Calculated properties

Formula  Symmetry  System  Method  Remark  Result  measured
MgGaAlO₄  Imma  -  DFT-PBEsol  -  CBM effective mass 0.32 mₑ  -
Li₂S (lithium sulfide)  P4₂/mnm  -  rev-vdW-DF2  -  calculated min. direct gap 2.692 eV  -
AgCuAl2  P2/m  +1.2% biaxial strain in the (001) plane  rev-vdW-DF2  -  total DOS at the Fermi energy 0.316 states/eV per atom; Fermi velocity averaged over the Fermi surface 9.125 10⁵ m/s; E(ε) − E(0) 1.705 meV/atom; direction-averaged in-plane stress σ_ip (positive for tension) 1.249 GPa  -
TaGe  F-43m  -  DFT-PBE  -  N(E) within ~0.2 eV of E_F 0.837 states/eV per atom; Fermi velocity averaged over the Fermi surface 3.759 10⁵ m/s; stiffness matrix element C11 98.14 GPa; stiffness matrix element C12 84.59 GPa; stiffness matrix element C44 -11.44 GPa  -
BiSbSeTe₂  -  ultrathin sheet  DFT (LDA)  -  conduction band minimum below the vacuum level 4.6 eV  -
CsAu₂Cl₃  Cmcm  -  DFT-PBE  -  ΔH_f -0.7 eV/atom  -
zinc-blende ZnS  F-43m  (001)-plane biaxial strain: +3%, cell clamped out of plane  GW (G₀W₀@PBE)  -  calculated min. direct gap 2.790 eV  unstrained ZnS (sphalerite, F-43m): band gap = 3.6 eV
PtS₂ (platinum disulfide)  -  ultrathin sheet  PET-OMAD-S+D3(BJ) (machine-learned potential)  without LO-TO splitting  maximum zone-center phonon frequency (no LO-TO splitting) 335 cm^-1  -
TlGaSeTe  Cm  -  rev-vdW-DF2  -  average distance from the Tl site to its 4 nearest neighbors 3.028 Å  -
TaNbC  P2₁/m  -  DFT-PBE  -  N(E) within ~0.4 eV of E_F 0.387 states/eV per atom; total energy with respect to the Pm-ordered phase 1.300 meV/atom  -
WMoS₃Se  Cm  +4.5% shear deformation between [001] and [010]  GFN1-xTB (tight binding)  doubtful: it relaxed to a cell whose proportions differ from the given one's by over 8%  calculated band gap 1.5 eV  -
NdNi2Ge2  I4/mmm  -  PET-OMat-S (machine-learned potential)  -  ΔH_f -0.7 eV/atom  -
NiFePBr  -  sheet  DFT (LDA)  doubtful  work function φ 4.9 eV  -
Pb₂CdSn₃Te₆  P4/mmm  +0.5% uniaxial strain parallel to [110]  DFT-PBEsol  -  E(ε) − E(0) 0.128 meV/atom; uniaxial stress σ (positive in tension) 0.551 GPa  -
Ge₂ZrSnO₆  P4/mmm  -  DFT (LDA)  doubtful  m_h* (harmonic average over directions) 1.506 mₑ  -
Cs₂SrCo₂F₈  R-3m  -  PBE+U  -  lattice parameter along the a axis 6.272 Å; unit-cell edge length c 22.91 Å  -
PrBiTe2Cl2  P4mm  -  HSE03  doubtful: the step to a band edge, which was taken from another method's bands, may not hold here  calculated band gap 1.7 eV  -
BaZrO2Se  P4/mmm  at 2.5 GPa  DFT-PBEsol  -  lattice parameter along the a axis 4.238 Å; unit-cell edge length c 5.240 Å; ρ 5.991 g/cm3; average nearest-neighbour interatomic distance 2.395 Å; minimum first-shell distance around Se 2.620 Å; longest Se–neighbour distance in the first coordination sphere 2.620 Å  -
B₄N₃P  P-43m  -  optB88-vdW  -  Poisson's ratio ν_H in the Hill approximation 0.141; estimated Vickers hardness (empirical correlation) 39.53 GPa; longitudinal acoustic velocity (polycrystalline average) 13.87 km/s; polycrystalline shear wave velocity 8.962 km/s; elastic Debye temperature θ_D 1502 K  -
PtNi₃Ge₄  P4/mmm  -  PET-OMat-S (machine-learned potential)  -  lowest q = 0 optical phonon frequency ν_opt (minus sign if imaginary) 14.75 cm^-1  -
BaMnSb₂  I4/mmm  +0.75% uniaxial strain parallel to [110]  DFT-r2SCAN  -  lattice parameter along the a axis 4.490 Å; unit-cell edge length c 24.70 Å; ρ 5.815 g/cm3; average nearest-neighbour interatomic distance 3.070 Å; minimum first-shell distance around Mn 2.772 Å; longest Mn–neighbour distance in the first coordination sphere 2.772 Å  unstrained BaMnSb2 (I4/mmm): a = 4.53, c = 24.34 Å (diffraction)
KNb₄O₅F  P4/mmm  -  SevenNet-l3i5 (machine-learned potential)  -  ΔH_f -2.3 eV/atom  -
cinnabar-type cadmium telluride  -  -  DFT-PBEsol  -  lowest q = 0 optical phonon frequency ν_opt (minus sign if imaginary) 14.77 cm^-1  -
SrCaMoWO₈  I-4  +3% biaxial strain parallel to (001)  PET-MAD-S 1.6 (machine-learned potential)  -  atomic volume 14 Å^3/atom  -